DFT results

r2SCAN run on CaCu3Pt3O8 (R3) finished: maximum magnetic moment on an individual atom = 0.33 Bohr magnetons, μ0M = 0.00 T, magnitude of the spin polarization at the Fermi level = 0.00 %, energetic preference for ferromagnetism over the lowest-lying alternative ordering = -4 meV per magnetic atom
HSE06 run on NiAs-type BeSe finished: computed smallest direct gap = 3.26 eV, density = 5.00 g/cm^3, decomposition energy ΔEd (compound minus competing phases) = 545 meV atom⁻¹ [experiment: BeSe (sphalerite, F-43m): density 4.315 g/cm³; BeSe (zincblende, F-43m): smallest direct gap 5.5 eV (direct gap at zone centre)]
r2SCAN run on (10-11) trigonal Ge4TeSe3 surface (P3m1, no. 156) finished: surface energy per unit area = 0.25 J/m^2
r2SCAN run on orthorhombic FeB2 (Pmma, no. 51) finished: maximum magnetic moment on an individual atom = 1.56 Bohr magnetons, μ0M = 0.00 T, magnitude of the spin polarization at the Fermi level = 0.00 %, energetic preference for ferromagnetism over the lowest-lying alternative ordering = -22 meV per magnetic atom
r2SCAN run on BaCaU2Pt4 (P2/c) finished: shear modulus μ = 26 GPa, Young's modulus E = 69 GPa
r2SCAN run on hexagonal PtTl2 (P63/mmc, no. 194) finished: mean atomic volume = 25.6 Å³/atom [experiment: PtTl2 (I4/mcm): volume 21.58 Å³/atom (diffraction)]
vdW-DF-cx run on monoclinic TaSeI (C2/m, no. 12) finished: mean atomic volume = 25.1 Å³/atom
PBE0 run on Na2Ca11Mg21Ga2O36 (P-3m1) finished: mean atomic volume = 10.7 Å³/atom